Computed values

According to B3PW91, Ba2Ni3O8 [C2/m] has a calculated direct gap E_g,dir of 2.668 eV.
According to GLLB-SC, Li3SeH [Pm-3m] (-0.5% biaxial strain in the (111) plane) has a calculated direct gap E_g,dir of 6.594 eV.
At the B1WC level, Sr4MgO5 [I4/m] shows a calculated direct gap E_g,dir of 4.967 eV.
At the HSE06+D3 level, C6H8B2Se4 [P-1] shows a calculated direct gap E_g,dir of 3.215 eV.
At the DD-r2SCANH level, C7H8S [P2_1] shows a calculated direct gap E_g,dir of 6.625 eV.
According to r2SCAN50, Sr2SnTe3 [P-3m1] has a calculated direct gap E_g,dir of 3.693 eV.
At the GW (G0W0@PBE) level, MgSnO3 [P4mm] shows a calculated direct gap E_g,dir of 2.722 eV.
According to HSE06+D3, HgN3 [P21/c] (at 1.5 GPa) has a calculated direct gap E_g,dir of 3.354 eV.
According to MN15, ordered Na0.5Li0.5NbS2 [P-3m1] has a calculated direct gap E_g,dir of 3.299 eV.
According to DFT-HSE06, ordered Mg0.6Hg0.4Se [R3m] (using the Cd3Hg2Se5 cell parameters) has a calculated direct gap E_g,dir of 0.913 eV.
According to r2SCAN+D3(BJ), ordered Ga0.875Al0.125Te0.25Se0.75 [P3m1] (at 2 GPa) has a calculated direct gap E_g,dir of 1.220 eV.
At the DFT (LDA) level, monoclinic BaBiO3 [C2/m] ((001) biaxial strain, ε_∥ = +3%, ε_⊥ = 0) (remark: doubtful: the gap is so narrow that the bands may be crossed or inverted) shows a calculated direct gap E_g,dir of 0.832 eV.
According to B1WC, ordered PbSe0.6Te0.4 [C2/m] (at 1.5 GPa) has a calculated direct gap E_g,dir of 0.991 eV.
According to r2SCAN0, Al7PAs2Sb4 [R3m] has a calculated direct gap E_g,dir of 1.950 eV.
At the DFT-HSE06 level, In4Hf2GeO12 [P1] (using the In4Hf2SnO12 cell parameters) shows a calculated direct gap E_g,dir of 3.741 eV.
At the DFT-r2SCAN level, SrAu2SnSe4 [I222] (at 2 GPa) shows a calculated direct gap E_g,dir of 0.898 eV.
At the vdW-DF-cx level, ordered Sn0.125Si0.875 [P-4m2] shows a calculated direct gap E_g,dir of 0.348 eV.
At the DFT-HSE06 level, ordered Ba2AuAs0.5P0.5 [P2/m] shows a calculated direct gap E_g,dir of 0.858 eV.
At the DFT-HSE06 level, ZnHg4SeTe4 [Imm2] shows a calculated direct gap E_g,dir of 0.181 eV.
According to PBE0, BiPSe3 [P2_1/m] has a calculated direct gap E_g,dir of 1.685 eV.
At the r2SCAN0 level, ZnCdHg4S2Se4 [Cm] shows a calculated direct gap E_g,dir of 1.406 eV.
At the r2SCANh level, MgAl2O4 spinel [Fd-3m] (under biaxial strain of -1% in the (110) plane) shows a calculated direct gap E_g,dir of 7.176 eV.
According to HSE12, CSe2 [P4_2/mnm] has a calculated direct gap E_g,dir of 3.529 eV.
According to BLYP+D3, ordered Cs0.5Rb0.5AuS0.5Se0.5 [Amm2] has a calculated direct gap E_g,dir of 1.749 eV.
According to sX-LDA, C4H4Cl2 [P-1] has a calculated direct gap E_g,dir of 3.455 eV.
At the DFT-HSE06 level, chalcopyrite CuBSe2 shows a calculated direct gap E_g,dir of 2.414 eV and a direction-averaged hole mass m_h (harmonic mean) of 0.393 m0.
According to DFT-PBEsol, AlN (+4.5% shear deformation between [1-100] and [11-20]) has a calculated direct gap E_g,dir of 4.098 eV. Measurements on unstrained AlN (hexagonal, P63mc) find a band gap of 6.0 eV.
At the DFT-HSE06 level, CaSnN2 [Pmmn] (using the CaTiN2 cell parameters) shows a calculated direct gap E_g,dir of 2.184 eV. In experiments on unstrained CaSnN2 (R-3m), the band gap is 2.3 eV (UV-vis diffuse reflectance).
At the DD-r2SCANH level, Mg2KAlTe4 [I-42m] shows a calculated direct gap E_g,dir of 3.180 eV.
According to DD-RSH-CAM, C14N2H6TeSe [P1] has a calculated direct gap E_g,dir of 2.716 eV.
At the HSE06+D3 level, WSBr4 [P-1] shows a calculated direct gap E_g,dir of 2.322 eV.
At the DFT-HSE06 level, Na3Mn2BiO6 [C2/m] (at 10 GPa) shows a calculated direct gap E_g,dir of 2.429 eV and a maximum spin magnetic moment on a single atom of 3.708 Bohr magnetons.